First-principles data

As measured, InTaO4 (P2/c) has a volume of 11.98 Å³/atom (diffraction). Within vdW-DF2, wolframite InTaO4 in P2/c is found to have a V/N of 13.1 A^3/atom.
As measured, Mn2Mo3O8 (P63mc) has a volume of 11.48 Å³/atom (293 K, diffraction). Mn2Mo3O8 in P63mc was studied in r2SCANh, where its V/N equals 11.4 A^3/atom.
In the lab, HfO3Pb (Pbam) shows a volume of 13.97 Å³/atom (diffraction). HfO3Pb in Pbam was studied in BEEF-vdW, where its V/N equals 14.5 A^3/atom.
In experiments on CaMgSiO4 (Pnma), the volume is 12.24 Å³/atom (diffraction). monticellite (CaMgSiO4) in Pnma was studied in r2SCAN+D3, where its V/N equals 12.0 A^3/atom.
Experimentally, CaO6Sr2W (P21/c) has a volume of 13.84 Å³/atom (293 K, diffraction). Within DFT-r2SCAN, monoclinic CaO6Sr2W is found to have a V/N of 13.9 A^3/atom.
In the lab, GeSe (Pnma) shows a volume of 22.91 Å³/atom (diffraction). Within OFR2, α-GeSe in Pnma is found to have a V/N of 23.1 A^3/atom.
Within SCAN, 2H-MoSe2 in P63/mmc is found to have a V/N of 21.3 A^3/atom.
Within PET-OMat (a learned potential that was trained on PBE), at its own relaxed structure and not DFT's, zincblende GaSb in F-43m is found to have a V/N of 30.0 A^3/atom.
In the lab, Fe3Al2Si4 (Cmcm) shows a volume of 12.81 Å³/atom (293 K, diffraction). Fe3Al2Si4 in Cmcm was studied in optB86b-vdW, where its V/N equals 12.4 A^3/atom.
Within DFT-PBE, H3NaO6Se2 in P21/c is found to have a V/N of 13.1 A^3/atom.
In experiments on BeBr2 (Ibam), the volume is 26.77 Å³/atom (diffraction). Within r2SCANh, α-BeBr2 is found to have a V/N of 29.0 A^3/atom.
Within BLYP, K2Sn2S5 in C2/c is found to have a V/N of 30.0 A^3/atom.
As measured, O4PY (I41/amd) has a volume of 11.94 Å³/atom (diffraction). Within PBE+D3, tetragonal O4PY is found to have a V/N of 12.0 A^3/atom.
In experiments on RhSn2 (I4/mcm), the volume is 19.37 Å³/atom (diffraction). RhSn2 in I4/mcm was studied in PET-OMat (a learned potential that was trained on PBE), at its own relaxed structure and not DFT's, where its V/N equals 20.2 A^3/atom.
NaO3Os in Pnma was studied in DFT (LDA), where its V/N equals 10.4 A^3/atom.
Experiment gives LiNb3O8 (P21/c) a volume of 11.40 Å³/atom (diffraction). Within DFT-PBEsol, LiNb3O8 in P21/c is found to have a V/N of 11.4 A^3/atom.
LaNi in Cmcm was studied in PET-OMATPES (a learned potential that was trained on r2SCAN), at its own relaxed structure and not DFT's, where its V/N equals 22.6 A^3/atom.
EuLiPSe4 in Ama2 was studied in LAK, where its V/N equals 27.1 A^3/atom.
In experiments on MgO3Ti (R-3), the volume is 10.25 Å³/atom (diffraction). Within AFQMC, geikielite (MgO3Ti) (on the r2SCAN structure) (remark: in a supercell of 10 atoms, carried to the infinite crystal by the RPA) is found to have a V/N of 10.2 A^3/atom.
Within AM05, CdSiP2 in I-42d is found to have a V/N of 21.0 A^3/atom.
Experiment gives V2O5 (Pmmn) a volume of 12.80 Å³/atom (292 K, diffraction). Within revPBE, alpha-V2O5 in Pmmn (remark: it relaxed far from the starting structure) is found to have a V/N of 19.8 A^3/atom.
In the lab, Ag2KPS4 (I-42m) shows a volume of 22.56 Å³/atom (diffraction). Within DFT-PBE, Ag2KPS4 in I-42m is found to have a V/N of 23.4 A^3/atom.
In the lab, BiO9SmW2 (Pnma) shows a volume of 14.09 Å³/atom (293 K, diffraction). Within HSEsol, BiO9SmW2 in Pnma is found to have a V/N of 13.8 A^3/atom.
Experimentally, DyFeO3 (Pnma) has a volume of 11.31 Å³/atom (293 K, diffraction). DyFeO3 in Pnma was studied in B3LYP, where its V/N equals 11.5 A^3/atom.